First-principles data

rhombohedral Li4AgCl5 in R3m; evGW0@r2SCAN; computed band gap Eg: 5.51 eV
BaSrCd4N4 in C2/m; LDA; computed band gap Eg: 0.00 eV
orthorhombic calcium magnesium oxide in Pmmn; r2SCAN+D3(BJ)-ATM; computed band gap Eg: 5.08 eV
trigonal BeZn2Se2Te in P3m1; LDA (VWN); computed band gap Eg: 1.14 eV
YGaAl3N5 in Imm2; r2SCAN; computed band gap Eg: 2.51 eV
orthorhombic Nb2WMo in Cmm2; HISS; computed band gap Eg: 0.00 eV
trigonal Mo3IrRuAl3 in P3m1; HSE06; computed band gap Eg: 0.00 eV
orthorhombic zirconium molybdate; HSE06; computed band gap Eg: 4.65 eV
trigonal VPtS3Te in P3m1; HISS; computed band gap Eg: 0.00 eV
triclinic vanadium pentoxide in P-1, [100] axis strained uniaxially by +2%; vdW-DF-cx; computed band gap Eg: 1.80 eV; vs experiment: unstrained V2O5 (orthorhombic Pmmn): optical gap = 2.08 eV (powder, 300 K, UV-vis diffuse reflectance)
monoclinic CdBi2Te2Se2 in C2; PBEsol; computed band gap Eg: 0.18 eV
Ca4HgO5 in I4/m; AM05; computed band gap Eg: 1.21 eV